Formula  Symmetry  System  Theory  Remark  Result  measured
MnNi2Al  Fm-3m  +3% uniaxial strain along [001]  DFT-PBE  -  calculated E_gap 0.0 eV  -
tetragonal Al8Ni4Th  I4/mmm  -  DFT (r2SCAN)  -  volume 15 Å3/atom  -
FeTaP2I2  P-6m2  -1.6% biaxial strain in the (0001) plane  PBE+D3(BJ)  -  magnetization M 0.2 Bohr magnetons per atom  -
orthorhombic Br4KLiPd  Pmmm  -  DFT (r2SCAN)  doubtful: it includes the strain energy of another functional's geometry  heat of formation -1.3 eV per atom  -
trigonal BaO9Sr2Ti3  P-3m1  +1% biaxial strain in the (11-20) plane  DFT-PBEsol  -  volume 12 Å3/atom  -
trigonal S5Se3W4  P3m1  -3% biaxial strain in the (0001) plane, other dimensions held  GFN1-xTB (tight binding)  doubtful  harmonic mean of the directional hole effective masses 0.862 m₀  -
cubic indium phosphide  F-43m  +2% biaxial strain in the (001) plane  GW (G₀W₀@LDA)  -  calculated E_gap 1.0 eV  unstrained InP (F-43m): band gap = 1.42 eV
orthorhombic O5WZr  Pmn2_1  +1.2% biaxial strain in the (010) plane  DFT-PBEsol  -  harmonic mean of the directional hole effective masses 2.655 m₀; strain energy 4.323 meV per atom; direction-averaged in-plane stress σip (positive for tension) 4.191 GPa  -
tetragonal CdTe3Zn2  I-4m2  +4.5% shear strain between [001] and [110]  HSEsol  -  calculated E_gap 1.8 eV  -
monoclinic AlN3ScY  C2/c  -  PW91  -  harmonic mean of the directional hole effective masses 0.380 m₀  -
rhombohedral AuINSc  R3m  -  rev-vdW-DF2  -  heat of formation -0.6 eV per atom  -
lithium formate monohydrate (LiCH3O3)  -  -1.5% biaxial strain in the (001) plane, other dimensions held  PBE+D3(BJ)  -  min. optical phonon freq. at Γ (imag. as negative) 49.34 cm-1  -
Ba2HgB2O6  R-3m  -  DFT-PBE  -  CBM effective mass 0.40 m₀  -
Al5P2As3  R3m  -0.5% biaxial strain in the (0001) plane  DFT-PBE  -  CBM effective mass 0.33 m₀  -
monoclinic AlAsGa5P5  Cm  -  PBE+D3(BJ)  doubtful  CBM effective mass 0.25 m₀  -
GeZr2O6  C2  +0.5% uniaxial strain along [001]  DFT-PBE  -  CBM effective mass 0.72 m₀  -
cubic iron germanium sulfide (Fe2GeS4)  Fd-3m  +0.8% biaxial strain in the (001) plane  DFT-PBEsol  -  density ρ 4.624 g/cm3; mean nearest-neighbour distance 2.265 Å; minimum first-shell coordination distance d_min of S 2.244 Å; maximum first-shell S–neighbour separation r_max 2.393 Å; lattice strain perpendicular to the (001) planes -0.761 %  -
SnHgSTe  R3m  -  DFT (LDA)  -  volume 32 Å3/atom  -
tetragonal CoCrLi2P2  P-4m2  -  PET-OMat-S (machine-learned potential)  -  isotropic shear modulus μ (Hill approximation) 38.73 GPa; Hill Young's modulus EH 95.86 GPa; elastic constant C11 116.9 GPa; elastic constant C12 25.05 GPa; elastic constant C13 40.50 GPa; elastic constant C33 101.7 GPa  -
zinc-blende GaAs  F-43m  -1.5% uniaxial strain along [111]  PET-OMAD-S (machine-learned potential)  -  volume 23 Å3/atom  unstrained GaAs (F-43m): volume = 22.59 Å³/atom (diffraction)
trigonal strontium disilicide (SrSi2)  P-3m1  -  MACE-MPA-0 (machine-learned potential)  -  volume 23 Å3/atom  SrSi2 (P4132): volume = 23.26 Å³/atom (diffraction)
monoclinic Ag2Al2S3Se  C2  -3% biaxial strain in the (001) plane  DFT-PBEsol  -  lattice parameter a 11.61 Å; b-axis length 5.487 Å; cell parameter along the c axis 5.922 Å; density ρ 4.418 g/cm3; mean nearest-neighbour distance 2.321 Å; minimum first-shell coordination distance d_min of Ag 2.479 Å  -
tetragonal AlGaMgSe4  I-4  -  DFT-PBEsol  -  min. optical phonon freq. at Γ (imag. as negative) 77.00 cm-1; average electronic part of the relative permittivity 6.223; n_avg (long-wavelength limit, mean over directions) 2.495; linear birefringence (e-ray index minus o-ray index) 0.059  -
α-cesium lead iodide  -  at 2 GPa  PBE+D3(BJ)  -  volume 46 Å3/atom  CsPbI3 (Pnma) at ambient pressure: volume = 47.46 Å³/atom (295 K, diffraction)
trigonal S3SeSn2  P3m1  -  HSE06@PBE  -  calculated E_gap 1.3 eV  -
cubic beryllium fluoride (BeF2)  Fm-3m  -  HSE06@PBE  -  calculated minimum direct band gap 9.849 eV  -
cubic Al4N3P  P-43m  -  DFT-PBE  -  volume 13 Å3/atom  -
Hf3ZrN2  Amm2  at 5 GPa  DFT (r2SCAN)  -  near-Fermi-level density of states (DOS, window half-width ≈ 0.2 eV) 0.394 states/eV per atom  -
Ca2BiTaO6  Pmm2  -  HSE06@PBE  -  calculated E_gap 2.5 eV  -
trigonal Co6Ge2MgSi4  P3m1  +1% biaxial strain in the (0001) plane  DFT (r2SCAN)  -  near-Fermi-level density of states (DOS, window half-width ≈ 0.4 eV) 0.396 states/eV per atom; strain energy 3.373 meV per atom; direction-averaged in-plane stress σip (positive for tension) 3.942 GPa  -
hexagonal N3Nb2Ta  P-62m  -  DFT-PBEsol  -  volume 11 Å3/atom  -
Zr2Nb3C2N3  R3m  +2% biaxial strain in the (11-20) plane  DFT (r2SCAN)  -  volume 12 Å3/atom  -